Crystal	Space group	Theory	Result	observed
monoclinic CsMnInBr₄	P2₁/m	r2SCAN+U+rVV10	maximum sphere-projected spin moment 4.38 μ_B	-
monoclinic Ba₂Cu₃O₆	P2/m	r2SCAN	maximum sphere-projected spin moment 0.57 μ_B	-
orthorhombic Fe₃Rh₄Pt	Pmma	r2SCAN	maximum sphere-projected spin moment 3.43 μ_B; energy change from the most favourable altermagnetic order to the most favourable competing order -48 meV per magnetic atom	-
BaCaFe4O8	P-31m	r2SCAN+U	maximum sphere-projected spin moment 3.66 μ_B; mean spin splitting ⟨ΔEs⟩ of the filled bands (topmost 1 eV) 0.014 eV; mean spin splitting ⟨ΔEs⟩ of the empty bands (lowest 1 eV) 0.006 eV; energy change from the most favourable altermagnetic order to the most favourable competing order 0.3 meV per magnetic atom	-
rhombohedral Mn₃Co₂	R3̄m	r2SCAN	maximum sphere-projected spin moment 3.41 μ_B	-
monoclinic cesium tetrachloromanganate(II)	P2₁/m	r2SCAN+U+rVV10	maximum sphere-projected spin moment 4.29 μ_B	Cs2MnCl4 (α (low-temperature, K2NiF4 type), I4/mmm): ordered moment = 4.9 μB (for Mn, 4.2 K, neutron diffraction)
triclinic Sr₂OsO₅(OH)	P1	r2SCAN	maximum sphere-projected spin moment 0.36 μ_B	-
tetragonal Sr₂CoSbO₆	I4/mmm	r2SCAN+U	maximum sphere-projected spin moment 2.98 μ_B	-
monoclinic nickel phosphorus triselenide	C2/m	r2SCAN+rVV10	maximum sphere-projected spin moment 1.32 μ_B	-
orthorhombic Gd(TeO₃)Br	Pnma	r2SCAN	maximum sphere-projected spin moment 6.84 μ_B; energy change from the most favourable altermagnetic order to the most favourable competing order -0.1 meV per magnetic atom	-
tetragonal CoSb₂O₄	P4₂/m	r2SCAN+U	maximum sphere-projected spin moment 2.61 μ_B; mean spin splitting ⟨ΔEs⟩ of the filled bands (topmost 1 eV) 0.033 eV; mean spin splitting ⟨ΔEs⟩ of the empty bands (lowest 1 eV) 0.022 eV; energy change from the most favourable altermagnetic order to the most favourable competing order 2.4 meV per magnetic atom	CoSb2O4 (P42/mbc): ordered moment = 3.73 μB (for Co, neutron powder diffraction)
monoclinic SnVF₂	C2/m	r2SCAN+U+rVV10	maximum sphere-projected spin moment 2.26 μ_B	-